How well do first-principles methods describe CrSi2 (P6422)?

Direct gap. Calculations give 1.59 eV with HSE06, 0.46 eV with LDA (VWN), 0.79 eV with r2SCAN+rVV10, 0.53 eV with PW91, 1.83 eV with B3LYP, 0.97 eV with LAK, 0.75 eV with rSCAN, 0.65 eV with GW (G0W0 from PBE), 0.89 eV with MS-PBEl, 0.52 eV with PBE, 0.79 eV with r2SCAN, 0.53 eV with PBEsol+SOC, 0.53 eV with PBEsol and 0.50 eV with LDA. Experiment gives 0.67 eV (smallest direct gap, optical absorption).

Young's modulus. Calculations give 418.2 GPa with r2SCAN, 423.2 GPa with r2SCAN+rVV10, 371.9 GPa with PBE, 344.9 GPa with PET-OMAD-S (machine-learned potential), 334.9 GPa with PET-OMat-S (machine-learned potential), 396.9 GPa with PBEsol, 339.7 GPa with MACE-MPA-0 (machine-learned potential) and 351.8 GPa with PW91. In the lab it is 354.6 GPa and 347 GPa.

Highest zone-center phonon (calculated without LO-TO splitting). Calculations give 491.2 cm⁻¹ with r2SCAN, 511.1 cm⁻¹ with HSE06, 467.8 cm⁻¹ with PET-OMAD-S (machine-learned potential), 471 cm⁻¹ with PET-MAD-S 1.6 (machine-learned potential), 487.7 cm⁻¹ with LDA, 465.9 cm⁻¹ with PBE, 483.3 cm⁻¹ with PBEsol, 489 cm⁻¹ with PET-OMat-S+D3(BJ) (machine-learned potential), 356.7 cm⁻¹ with SevenNet-0 (machine-learned potential) and 488.5 cm⁻¹ with TPSS. Experiment gives 456 cm⁻¹ (single crystal, 295 K, circularly polarised Raman).

Electron mass. Calculations give 0.846 m_e with PBE, 0.796 m_e with PBEsol, 0.881 m_e with r2SCAN, 0.779 m_e with LDA, 0.894 m_e with rSCAN, 0.816 m_e with revPBE and 0.865 m_e with optB88-vdW. Experiment gives 20.2 m_e (C40, density-of-states), 12 m_e (C40, density-of-states) and 7 m_e (C40, density-of-states, approximate).

C13. Calculations give 121.5 GPa with PET-OMAD-S (machine-learned potential), 105.1 GPa with PBE, 115.3 GPa with r2SCAN, 111.7 GPa with PBEsol, 136 GPa with MACE-MPA-0 (machine-learned potential), 123.2 GPa with PET-OMat-S (machine-learned potential), 96.48 GPa with PW91 and 116.2 GPa with r2SCAN+rVV10. Experiment gives 82.6 GPa (single crystal).

Bulk modulus. Calculations give 211.2 GPa with PBEsol, 184.6 GPa with PW91, 196.4 GPa with PBE, 205.7 GPa with MACE-MPA-0 (machine-learned potential), 201.4 GPa with PET-OMAD-S (machine-learned potential), 197.9 GPa with PET-OMat-S (machine-learned potential), 219.8 GPa with r2SCAN and 222.5 GPa with r2SCAN+rVV10. Measurements give 172 GPa (single crystal).